Computed values

r²SCAN predicts that Zn3Ga4Al3Ge3N13 (#20) has a calculated E_gap of 2.6 eV.

HSE gives SbTe2 (#12) a calculated E_gap of 0.6 eV.

HSE gives ZnBeF4 (#141) a calculated E_gap of 8.2 eV.

HSE gives Cd2Ga2S5 (#5) a calculated E_gap of 2.9 eV.

r²SCAN+rVV10 gives MgBeSi2N4 (#7) a calculated E_gap of 5.5 eV.

HSE predicts that BaZnAs2 (Pnma) has a calculated E_gap of 0.0 eV.

HSE predicts that Ca2PbO4 (#227) has a calculated E_gap of 2.3 eV. Measurements on Ca2PbO4 (orthorhombic, Pbam) find a band gap of 2.94 eV (powder).

r²SCANh gives RaZn7Sc16O32 (#215) a calculated E_gap of 4.9 eV.